First-principles data

Within MS2, MgCd$_{3}$O$_{4}$ (space group P$\bar{4}$3m) is found to have a computed widest gap near the Fermi level of 0.514 eV and a computed gap between filled and empty levels of 0.514 eV. Within PBE, a neutral tantalum vacancy (V$_{Ta}$) in TaNbC$_{2}$ (space group P4/mmm) (32-atom cell, chemical potentials of the pure elements) (remark: doubtful: it includes the strain energy of another functional's geometry) is found to have a defect formation energy of 4.41 eV. Within MEAM (force field), the (1 0 0) facet of Fe$_{3}$CoNi$_{3}$ (space group Imm2) (3.7-Å-thick slab) is found to have a surface energy of 2.19 J/m². A (11$\bar{2}$0) surface slab of rhodium metal (Rh) (roughly 8 angstroms thick) was studied in PBE, where its density of states within about 0.2 eV of the Fermi level equals 1.636 states/eV per atom. Within r2SCAN, the (110) surface of RuNi (space group P4/mmm) (9.1 Å film) is found to have a work function of 4.88 eV. A neutral sulfur self-interstitial (S$_{i}$) in Pb$_{5}$S$_{3}$Se$_{2}$ (space group C2/m) (30-atom cell, chemical potentials of the pure elements) was studied in LDA (remark: doubtful: it includes the strain energy of another functional's geometry), where its defect formation energy equals 0.73 eV. The (11$\bar{2}$0) facet of nickel monoaluminide (NiAl) (space group R$\bar{3}$m) (8.2-Å-thick slab) was studied in PBE, where its work function equals 4.29 eV. Experiment gives NiAl (CsCl structure (B2), Pm-3m) a work function of 4.81 eV ((110) face, photoemission low-energy cutoff). The (11$\bar{2}$0) facet of CuPt-ordered GaAlAs$_{2}$ (10.1-Å-thick slab) was studied in PBE+D3(BJ), where its ionization potential equals 5.02 eV. Within PBE, the (0 0 1) facet of rock salt yttrium bismuthide (space group Fm$\bar{3}$m) (6.3-Å-thick slab) is found to have a surface energy of 0.46 J/m². In substituting for Sn in SnF2 (space group P41212) (1 in 8) was studied in PBE, where its net spin moment of the cell equals 1 μB and its largest spin moment on one atom equals 0.429 μB. The (110) surface of TiWRu2 (space group P4/mmm) (12.5 Å film) was studied in PBEsol, where its surface energy equals 2.72 J/m². Within PBE, MgCd$_{2}$ZnS$_{4}$ (space group P3m1) is found to have a computed widest gap near the Fermi level of 1.880 eV and a computed gap between filled and empty levels of 1.880 eV. rock salt titanium carbide was studied in GFN1-xTB (tight binding), where its bulk modulus equals 273 GPa. Experiment gives it a bulk modulus of 240 GPa. gadolinium aluminate (GdAlO$_{3}$) (space group C2/m) was studied in PBEsol (remark: doubtful), where its hole mass (harmonic mean over directions) equals 2.708 m_e. Within MACE-MPA-0 (machine-learned potential), the (1 0 0) facet of cerium dioxide (CeO$_{2}$) (space group I4$_{1}$/amd) (6.4-Å-thick slab) is found to have a surface energy of 0.61 J/m². Experimentally, CeO2 (Fm-3m) has a mean surface energy of 1.16 J/m² (surface enthalpy, anhydrous surface, averaged over facets, calorimetry on nanoparticles). Within r2SCAN, Co$_{2}$Pt$_{3}$CuAl$_{6}$ (space group Pmm2) (remark: doubtful: it includes the strain energy of another functional's geometry) is found to have an energy of formation of -0.73 eV per atom. A two-dimensional (2D) nanosheet of iron(II) selenide (FeSe) (space group P4/nmm) (1-layer-thick film) was studied in LDA (remark: doubtful), where its work function equals 4.37 eV. Measurements on FeSe (P4/nmm) find a work function of 5.05 eV (on the (001) face, by laser photoemission, on a cleaved crystal). A sheet of PbSnSe3 (space group P3m1) (2 layers) was studied in r2SCAN+rVV10, where its density of states within about 0.2 eV of the Fermi level equals 0.262 states/eV per atom. The (1 0 0) facet of B19 TiPt (9.3-Å-thick slab) was studied in PBE, where its surface energy equals 1.81 J/m². Within MS2, a neutral platinum vacancy (V$_{Pt}$) in A15 Nb$_{3}$Pt (32-site supercell) is found to have a density of states within about 0.4 eV of the Fermi level of 1.064 states/eV per atom. InLiO (space group P4/mmm) (-1.5% biaxial strain in the (001) plane, indexed on the ordered cell) was studied in PBEsol, where its lattice constant a equals 2.938 Å and its lattice constant c equals 4.461 Å. A neutral Zn vacancy in ZnGeN2 (space group P3m1) (36-atom cell) was studied in LDA (remark: doubtful), where its net spin moment of the cell equals 0.148 μB and its largest spin moment on one atom equals 0.036 μB. Within LAK, SnAlInGeO6 (space group R3) is found to have a mean electron mass of 1.08 electron masses. Within r2SCAN, ScAlMgO$_{4}$ (space group R3m) (remark: doubtful) is found to have a hole mass (harmonic mean over directions) of 2.087 m_e.